Simulation summary

Q: What does DFT-PBE give for barium incorporated on the cesium sublattice in lithium cesium sulfate in P6₃ (1 in 4)?
A: The a is 5.371 Å, the c is 9.479 Å, the doped-site bond distance d_avg, averaged over the 9 nearest neighbours is 3.053 Å and the change in cell volume per atom is -0.308 %.

Task: estimate the DFT-PBEsol result for RuNi in R-3m.
Answer: a 2.587 Å and c 12.45 Å

Q: What does DFT-PBE give for AlGa₄P₃As₂ in Cm?
A: The a is 6.854 Å, the cell length b is 19.80 Å and the c is 3.962 Å.

Q: What does DFT-r2SCAN give for scandium incorporated on the hafnium sublattice (site 1 of 2) in Nb₂Hf₃C₅ in R3̄m (11.1% Sc)?
A: The a is 3.230 Å, the c is 39.65 Å, the doped-site bond distance d_avg, averaged over the 6 nearest neighbours is 2.322 Å and the change in cell volume per atom is -0.042 %.

Task: estimate the DFT-r2SCAN result for AuLiS in Fddd.
Answer: a 8.988 Å, cell length b 9.054 Å and c 11.24 Å
Experiment gives it a = 8.925, b = 8.969, c = 11.206 Å (153 K, diffraction, on the paper's own axes).

Q: What does PBE+D3(BJ) give for molybdenite (molybdenum disulphide) in P6₃/mmc?
A: The a is 3.148 Å and the c is 12.08 Å.
In experiments on it, a = 3.156, c = 12.304 Å (hexagonal).

Q: What does DFT-PBEsol give for silicon incorporated on the gallium sublattice in wurtzite gallium arsenide (1 in 18)?
A: The a is 4.016 Å, the c is 6.597 Å, the doped-site bond distance d_avg, averaged over the 4 nearest neighbours is 2.403 Å and the change in cell volume per atom is 0.101 %.

Task: estimate the DFT-PBE result for ZnCdSSe in P3m1.
Answer: a 4.106 Å and c 13.59 Å

Task: estimate the DFT-PBE result for PbBaSO₆ in F4̄3m.
Answer: a 8.304 Å, D_calc 5.482 g/cm³, average nearest-neighbor distance 1.900 Å and shortest interatomic distance 1.664 Å

Task: estimate the DFT-PBE result for ordered Cs₀.₂₅K₀.₇₅Br in Im3̄m.
Answer: a 8.291 Å

Q: What does DFT-PBE give for HfSi₄C₅ in Imm2?
A: The a is 3.171 Å, the cell length b is 16.25 Å, the c is 4.461 Å, the D_calc is 5.071 g/cm³, the average nearest-neighbor distance is 1.918 Å and the avg. distance from Hf to its 4 NNs is 2.147 Å.

Q: What does DFT-r2SCAN give for P substituting for O (site 7 of 8) in HfZrTi2O8 in Pm (1 in 16)?
A: The a is 6.166 Å, the cell length b is 3.885 Å, the c is 9.107 Å, the doped-site bond distance d_avg, averaged over the 2 nearest neighbours is 2.492 Å and the change in cell volume per atom is -2.398 %.

Q: What does DFT-PBE give for SnSi₅Ge₆ in Cm?
A: The a is 13.37 Å, the cell length b is 4.033 Å and the c is 11.42 Å.

Task: estimate the r²SCAN+D3(BJ) result for YCI in C2/m.
Answer: a 7.239 Å, cell length b 3.885 Å, c 10.49 Å, D_calc 5.139 g/cm³, average nearest-neighbor distance 2.249 Å and conventional unit cell angle β 93.81 °
Experiment gives it a = 7.174, b = 3.866, c = 10.412 Å (diffraction structure determination, on the paper's own axes).

Q: What does DFT-PBE give for NaLaTi2O6 in I-42m?
A: The a is 5.467 Å, the c is 7.871 Å, the D_calc is 4.992 g/cm³, the average nearest-neighbor distance is 2.077 Å and the shortest interatomic distance is 1.968 Å.

Task: estimate the r²SCAN+D3(BJ) result for Se substituting for Cl (next to 2 Zn) in MgZnCl4 in P-4m2 (3.12% Se).
Answer: a 3.757 Å, c 10.49 Å, doped-site bond distance d_avg, averaged over the 2 nearest neighbours 2.391 Å and change in cell volume per atom 0.620 %

Q: What does DFT-PBEsol give for Co₇Ir₃ in P3m1?
A: The a is 2.600 Å and the c is 20.15 Å.

Task: estimate the DFT-PBE result for niobium incorporated on the hafnium sublattice in HfSiC₂ in R3m (under +2.25% of biaxial strain in the (0001) plane (on the ordered crystal's own axes), 1 in 7).
Answer: a 3.384 Å, c 16.53 Å, doped-site bond distance d_avg, averaged over the 4 nearest neighbours 2.065 Å and change in cell volume per atom -0.350 %

Task: estimate the DFT (LDA) result for zinc incorporated on the platinum sublattice in orthorhombic platinum silicide in Pnma (25% Zn).
Answer: a 5.529 Å, cell length b 3.596 Å, c 5.951 Å, doped-site bond distance d_avg, averaged over the 10 nearest neighbours 2.657 Å and change in cell volume per atom 0.188 %

Task: estimate the DFT-r2SCAN result for oxygen incorporated on the nitrogen sublattice (site 6 of 8) in ordered Sn₀.₅Si₂.₅N₄ in Pm (1 in 16).
Answer: a 7.725 Å, cell length b 2.954 Å, c 7.772 Å, mean shortest interatomic distance from the doping site 1.651 Å and change in cell volume per atom -0.841 %

Task: estimate the DFT-PBE result for tellurium incorporated on the arsenic sublattice (next to 4 In) in ordered In₀.₆Ga₀.₄As in I4̄m2 (20% Te).
Answer: a 4.355 Å, c 31.23 Å, doped-site bond distance d_avg, averaged over the 4 nearest neighbours 2.945 Å and change in cell volume per atom 8.785 %

Q: What does DFT-r2SCAN give for phosphorus incorporated on the sulfur sublattice (site 4 of 4) in Al₂Zn₃S₆ in R3 (4.17% P)?
A: The a is 6.541 Å, the c is 18.43 Å, the doped-site bond distance d_avg, averaged over the 4 nearest neighbours is 2.335 Å and the change in cell volume per atom is 0.168 %.

Q: What does DFT-r2SCAN give for A15 GaNb₃?
A: The a is 5.164 Å, the D_calc is 8.405 g/cm³, the average nearest-neighbor distance is 2.658 Å and the avg. distance from Ga to its 12 NNs is 2.887 Å.
Experiment gives it a = 5.176 Å (A15).

Task: estimate the DFT-PBE result for a sheet of HfSnSe4.
Answer: a 3.789 Å, cell length b 6.726 Å, average nearest-neighbor distance 2.705 Å, geometric thickness (center to center of the outermost atoms) 3.177 Å and avg. distance from Se to its 3 NNs 2.725 Å

Q: What does DFT-PBEsol give for carbon incorporated on the phosphorus sublattice (next to 2 Al and 2 Ga) in Al₃Ga₃N₄P₂ in Cm (16.7% C)?
A: The a is 12.48 Å, the cell length b is 3.286 Å, the c is 7.969 Å, the doped-site bond distance d_avg, averaged over the 4 nearest neighbours is 1.952 Å and the change in cell volume per atom is -3.386 %.

Q: What does DFT (LDA) give for a (11-20) film of CoPt (about 8 Å thick ({110} on the underlying cubic axes))?
A: The a is 4.467 Å, the cell length b is 4.588 Å, the average nearest-neighbor distance is 2.479 Å and the geometric thickness (center to center of the outermost atoms) is 6.578 Å.

Q: What does rVV10 give for indium incorporated on the bismuth sublattice (site 7 of 8) in ordered Bi₂S₁.₅Se₁.₅ in Pm (1 in 16)?
A: The a is 11.38 Å, the cell length b is 4.133 Å, the c is 11.85 Å, the doped-site bond distance d_avg, averaged over the 7 nearest neighbours is 3.107 Å and the change in cell volume per atom is 0.328 %.

Q: What does DFT-PBEsol give for Ca₃GeO in Imma?
A: The a is 6.606 Å, the cell length b is 9.351 Å, the c is 6.637 Å, the D_calc is 3.384 g/cm³, the average nearest-neighbor distance is 2.489 Å and the avg. distance from Ge to its 12 NNs is 3.314 Å.
In the lab, Ca3GeO (Imma) shows a = 6.69, b = 9.45, c = 6.69 Å (powder X-ray diffraction, on the paper's own axes).

Task: estimate the DFT-PBEsol result for La substituting for Sr in Li2Sr in Fd-3m (1 in 16).
Answer: a 9.045 Å, doped-site bond distance d_avg, averaged over the 16 nearest neighbours 3.717 Å and change in cell volume per atom -1.801 %

Task: estimate the DFT-PBEsol result for zirconium incorporated on the titanium sublattice in L12 Zn₃Ti in Pm3̄m (25% Zr).
Answer: a 3.896 Å, doped-site bond distance d_avg, averaged over the 12 nearest neighbours 2.795 Å and change in cell volume per atom 3.144 %

Task: estimate the PBE+D3(BJ) result for magnesium incorporated on the antimony sublattice (next to 3 Se and 3 Te) in Sb₂SeTe₂ in R3m (1 in 14).
Answer: a 4.163 Å, c 29.18 Å, doped-site bond distance d_avg, averaged over the 6 nearest neighbours 2.882 Å and change in cell volume per atom -0.989 %

Task: estimate the DFT-PBEsol result for aluminum incorporated on the silicon sublattice in willemite-II silicon nitride (1 in 12).
Answer: a 6.489 Å, doped-site bond distance d_avg, averaged over the 4 nearest neighbours 1.859 Å and change in cell volume per atom 1.511 %